Task: estimate the DSH result for monoclinic Rb₂CaZn₂Se₂S₂ (Cm).
Answer: calculated energy band gap 3.80 eV

Q: What does r²SCAN+SOC give for the tetragonal Ru₂IrSi₃ (101) surface (P4/mmm) (slab thickness = 5.6 Å)?
A: The E_vac − E_F is 4.46 eV.

Q: What does DFT (PBEsol) give for TiTa2NbC4 (P4/mmm)?
A: The wavenumber of the lowest-lying optical phonon at the Brillouin zone centre (negative if imaginary) is 116.1 cm^-1.

Task: estimate the PET-OMat-S (machine-learned potential) result for Co2AlGe2 (P-3m1) (remark: without LO-TO splitting).
Answer: highest phonon wavenumber at q = 0 (without LO–TO splitting) 342 cm^-1

Q: What does DFT (r2SCAN) give for Au_{Ni} in hexagonal Mg₂Sc₃Ni₃ (P6₃/mcm) (1 of 12 replaced)?
A: The ΔE_sub is -1.02 eV.

Q: What does PBEsol+DMFT give for Hf_{Zr} in monoclinic ZrNi₂Al₅ (C2/m) (1 of 4 replaced)?
A: The largest lasting magnetic moment of any d shell in the paramagnetic regime is 0.029 μB and the instantaneous d-shell moment (maximum over sites) is 0.924 μB.

Task: estimate the r²SCAN+SOC result for Pb_{Ga} in cubic Cr₆GaGe (Pm-3) (1 of 4 replaced) (remark: doubtful: it includes the strain energy of another functional's geometry).
Answer: ΔE_sub 3.10 eV

Q: What does DFT (LDA) give for neutral V_{Ga} in trigonal Pb₃Ga₃Ge₂SbO₁₄ (P321) (46-atom supercell)?
A: The calculated widest gap in the density of states around E_F is 1.914 eV and the calculated HOMO-LUMO gap is 0.107 eV.

Task: estimate the DFT (r2SCAN) result for triclinic ordered Hf₂.₅Ti₁.₅Ru (P1).
Answer: E_f -0.29 eV/atom

Task: estimate the r²SCAN+D4 result for B_{C} in hexagonal CaC₆ (P6₃/mmc) (8.33% B doping).
Answer: density of states within about 0.4 eV of the Fermi energy 0.195 states/eV per atom

Task: estimate the DFT (PBEsol) result for the rhombohedral Mg₂Cd₃S₃Te₂ (11-20) surface (R3m) (slab thickness = 4.3 Å).
Answer: ionization potential (IP) 5.92 eV

Q: What does HISS give for the hexagonal ZrTa₂NbN₄ (11-20) surface (P-6m2) (slab thickness = 6.0 Å)?
A: The E_vac − E_F is 3.91 eV.

Q: What does BEEF-vdW give for orthorhombic Zr₄C₂NO (Cmmm)?
A: The E_f is -1.58 eV/atom.

Task: estimate the PET-OMAD-S (machine-learned potential) result for monoclinic PtAu₃In₂ (C2/m) (remark: doubtful: it relaxed to a cell whose proportions differ from the given one's by over 8%).
Answer: wavenumber of the lowest-lying optical phonon at the Brillouin zone centre (negative if imaginary) 32.61 cm^-1

Task: estimate the hybrid DFT (HSE06) result for Gd_{La} in rhombohedral LaCuO₃ (1 of 8 replaced).
Answer: density of states within about 0.4 eV of the Fermi energy 0.097 states/eV per atom, spin polarization near E_F 24.97 %, total magnetic moment per cell 10.32 μB and maximum spin magnetic moment on a single atom 6.951 μB

Q: What does hybrid DFT (HSE06) give for the trigonal BaY₂S₃ (10-10) surface (P-3m1) (slab thickness = 3.4 Å) (remark: doubtful: it includes the strain energy of another functional's geometry)?
A: The specific surface energy is 1.17 J/m2.

Task: estimate the DFT (r2SCAN) result for W_{Ti} in anti-CdI2-type dititanium monoxide (1 of 18 replaced).
Answer: cell length a 2.951 Å, lattice constant c 4.840 Å, mean dopant–neighbour distance over the 3 closest atoms 2.221 Å and volume change per atom -0.015 %

Q: What does DFT (PBEsol) give for monoclinic Ga₆AlInAs₇Sb (Cm)?
A: The cell volume per atom is 24.2 A^3/atom.

Q: What does DFT (r2SCAN) give for tetragonal ZrSc₅Fe₄Cu₂ (I4/mmm)?
A: The calculated energy band gap is 0.00 eV.

Q: What does DFT (r2SCAN) give for neutral La_{Hg} in cubic LaHg₂Tl (Fm-3m) (32-atom supercell)?
A: The density of states within about 0.4 eV of the Fermi energy is 0.525 states/eV per atom.

Q: What does DFT (r2SCAN) give for the orthorhombic Hf₃RhCo₂ (100) surface (Cmmm) (slab thickness = 4.5 Å)?
A: The nearest-neighbor distance averaged over all atoms is 2.540 Å, the slab thickness between the outermost nuclei is 2.394 Å and the min. internuclear distance is 2.509 Å.

Task: estimate the HSE06+D3(BJ) result for a freestanding sheet of hexagonal Ni₂SnTe₂ (P6₃/mmc) (1-layer slab) (remark: doubtful: it includes the strain energy of another functional's geometry).
Answer: E_f -0.23 eV/atom

Q: What does DFT (PBEsol) give for neutral V_{Mg} in cubic Li₂MgSi (F-43m) (64-atom simulation cell, with respect to the elemental phases) (remark: doubtful)?
A: The defect formation energy is -0.69 eV.

Q: What does rMS-RPBEl give for tetragonal monostrontium ruthenate (I4/mcm)?
A: The density of states within about 0.4 eV of the Fermi energy is 0.340 states/eV per atom, the spin polarization near E_F is -52.03 % and the maximum spin magnetic moment on a single atom is 1.385 μB.
Experiment gives SrRuO3 (Pnma) an ordered moment of 1.4 μB (for Ru, neutron powder diffraction).